DFT-r2SCAN run on orthorhombic Al4CO4 [Cmc21], +2% biaxial strain in the (001) plane finished: electron effective mass = 0.38 mₑ
SOGGA11 run on AlB2-type VB2, on the lattice of MnB2 (remark: doubtful: it relaxed to a cell whose proportions differ from the given one's by over 8%) finished: D(E) averaged from about 0.4 eV below to about 0.4 eV above EF = 0.490 states/eV per atom
SevenNet-l3i5 (machine-learned potential) run on tetragonal KGaSiS4 [I-4], I-4 order with 33% unlike pairs finished: volume = 26.9 Å3/atom
r2SCAN+D3(BJ) run on monoclinic VF4 (vanadium fluoride) [P21/c], no spin finished: volume = 11.6 Å3/atom [measured: VF4 (P21/c): volume 12.83 Å³/atom (diffraction)]
DFT-HSE06 run on HfCr2TiN2 [Pm], +2.25% shear strain between [100] and [010] (remark: doubtful) finished: computed Eg = 0.00 eV
mBEEF run on Ti8Ir3Cu5 [P4mm] (remark: doubtful: it includes the strain energy of another functional's geometry) finished: enthalpy of formation = -0.33 eV atom⁻¹
DFT-r2SCAN run on rhombohedral In6BSb7 [R3] finished: density = 5.745 g/cc, nearest-neighbor distance averaged over all atoms = 2.638 Å, a = 11.87 Å, lattice parameter c = 11.03 Å, ⟨dNN⟩ (B site, 4-fold coordination) = 2.334 Å
PET-OMat-S (machine-learned potential) run on elpasolite Cs2NaYBr6 [Fm-3m], -0.8% biaxial strain in the (001) plane finished: energy relative to the unstrained structure = 0.499 meV per atom, mean in-plane normal stress in the tension-positive convention = -0.274 GPa
DFT-r2SCAN run on cubic LiMgNiPb intermetallic [F-43m] (remark: without LO-TO splitting) finished: highest Γ-point phonon frequency = 358 cm⁻¹
DFT (LDA) run on Cs2AgBiCl6 double perovskite [Fm-3m], -2.25% biaxial strain in the (001) plane, other dimensions held finished: computed Eg = 1.52 eV [measured: unstrained Cs2AgBiCl6 (elpasolite (double perovskite), Fm-3m): band gap 2.77 eV (powder, indirect)]
MACE-MPA-0 (machine-learned potential) run on tetragonal Ca2Ir4InGe3 (calcium iridium indium germanide) [P-4m2] finished: elastic constant C44 = 29.55 GPa, Poisson's ratio (Voigt–Reuss–Hill average) = 0.377, longitudinal wave velocity of the polycrystalline aggregate = 3.948 km/s, S-wave velocity of the polycrystalline material = 1.753 km/s, Debye temperature from elastic constants = 220.4 K
DFT (LDA) run on KAlO2 [Pbca], +0.8% biaxial strain in the (001) plane finished: computed Eg = 4.33 eV